Computed values

DFT-HSE06 predicts that La6AsO12 (R-3) has a calculated band gap of 0.40 eV.
r²SCAN+rVV10 with HSE06 band edges gives CdSb-type ZnAs(001) grown on monoclinic Ta$_2$O$_5$(100) a valence offset (film less substrate) of 4.21 eV and a conduction offset (film less substrate) of 0.45 eV.
r²SCAN+rVV10 gives RbNpS$_3$ (Pm$\bar{3}$m, #221) a band centre from the Fermi level (filled shells, S 3p) of -2.27 eV.
r²SCAN+rVV10 shifted to the HSE06 gap gives Na2MnPa2Se6 (C2/m) a birefringence at 589 nm of 0.464.
r²SCAN with HSE06 band edges predicts that Al at the Ge position in magnesium orthogermanate (Fd$\bar{3}$m, #227) (at the chemical potential limit most favorable to the defect) (remark: further charges may be stable) has a formation energy with Fermi level in mid gap of 0.89 eV.
r²SCAN with HSE06 band edges predicts that interstitial Ca in SrCa5O6 (C2/m) (in the growth that favours it most) (remark: further charges may be stable) has a formation energy with Fermi level at valence band top (charge +2) of -2.00 eV and a formation energy with Fermi level at valence band top (charge +1) of 3.07 eV.
DFT-HSE06 predicts that TlCu$_2$F$_8$ (I422, #97) has a calculated band gap of 0.32 eV.
DFT-r2SCAN predicts that SrIrO$_3$ (C2/c, #15) has a spin wave stiffness of 315 meV Å² and an exchange stiffness of 2.0 pJ/m.
DFT-r2SCAN gives Y8Sn5P (I-4) a Curie temperature of 24 K, a mean field temperature of 26 K, a Curie Weiss temperature of 26 K, a magnon bandwidth of 164 meV, a spin wave stiffness of 1080 meV Å² and an exchange stiffness of 0.93 pJ/m.
HSE06 + spin-orbit coupling predicts that TiFeCoGa (F$\bar{4}$3m, #216) has a undoped Seebeck coefficient with scattering by density of states (600 K) of 821 μV/K and a undoped Seebeck coefficient with scattering by density of states (900 K) of 560 μV/K.
DFT-r2SCAN gives the Mössbauer signal from 193Ir nuclei in IrPd$_3$Sn$_4$ (Pm, #6) a quadrupole splitting (Ir) of -1.18 mm/s, a field gradient Vzz (Ir) of -6.79 ×10²¹ V/m² and a field gradient's asymmetry (Ir) of 0.90.
DFT-r2SCAN predicts that ordered In$_{3.75}$Ga$_{0.25}$Sn (P4/mmm, #123) has an energy above hull of 74 meV/atom.
HSE06 with a spin-orbit shift gives monolayer BiOBr stacked on monolayer BiTeCl a calculated lower sheet's gap of 1.337 eV and a calculated upper sheet's gap of 3.008 eV.
G0W0 from r²SCAN, plus r²SCAN's shift by spin-orbit coupling gives ThOSe (P4/nmm) (on the r2SCAN structure) a calculated least direct gap of 1.76 eV. When ThOSe (P4/nmm) is measured, the band gap is 1.65 eV (single crystal, single-crystal optical absorption).
r²SCAN + spin-orbit coupling predicts that Na$_3$Cu$_2$IrO$_6$ (C2/m, #12) has a magnetic anisotropy constant of 12.8 MJ/m³ and a magnetic anisotropy energy of 3.5 meV per magnetic atom.
GW (G0W0 from r²SCAN) gives ordered AgIn$_{0.5}$Ga$_{0.5}$Se$_2$ (I$\bar{4}$, #82) a calculated least direct gap of 1.39 eV, a calculated band gap with spin-orbit coupling of 1.35 eV and a calculated least direct gap with spin-orbit coupling of 1.35 eV. Experimentally, AgIn0.5Ga0.5Se2 (alloy, I-42d) has a band gap of 1.4 eV (optical transmission edge).
DFT-r2SCAN gives Sr$_2$Rh$_3$IrSn$_4$ (P$\bar{4}$m2, #115) a quadrupole coupling size (Ir) of 142 MHz and a highest NQR line (Ir) of 70.8 MHz.
G0W0 from PBE gives silver(I) iodate (Pca2$_1$, #29) (geometry from r2SCAN plus rVV10 nonlocal correlation) a calculated least direct gap of 4.15 eV. Measurements on it find a band gap of 3.4 eV (approximate value).
DFT-r2SCAN predicts that a neutral Ge monovacancy in SrTiGeO$_5$ (P2$_1$/c, #14) (Ge-rich limit) has a unrelaxed formation energy of 11.58 eV and a change of net moment of 2 μB.
DFT-r2SCAN predicts that Ce$_2$(CN$_2$)N$_2$ (P$\bar{3}$m1, #164) (evaluated at temperature T = 300 K) has a four phonon percent of heat carrying phonons scattering of 7.
DFT-HSE06 gives a random mixed crystal of ZnGeP$_{0.5}$As$_{1.5}$ (I$\bar{4}$2d, #122) a calculated gap bowing of 0.16 eV.
DFT-r2SCAN gives RbNaOsF$_6$ (P312, #149) a field gradient Vzz (Os) of 40.3 ×10²¹ V/m², a field gradient's asymmetry (Os) of 0.41, a quadrupole coupling size (Os) of 839 MHz and a highest NQR line (Os) of 431 MHz.
r²SCAN with HSE06 band edges predicts that an O self-interstitial in orthorhombic calcium zirconium trioxide (Pnma, #62) (at the chemical potential limit most favorable to the defect) has a formation energy with Fermi level at valence band top (charge +4) of 0.89 eV, a formation energy with Fermi level at valence band top (charge +3) of -0.11 eV and a formation energy with Fermi level at valence band top (charge +2) of 0.51 eV.
r²SCAN with HSE06 band edges gives an Y self-interstitial in hexagonal yttrium oxide sulfide a transition level below conduction band (0/-1) of 0.17 eV, a transition level above valence band (-1/-2) of 4.13 eV and a transition level below conduction band (-1/-2) of 0.01 eV.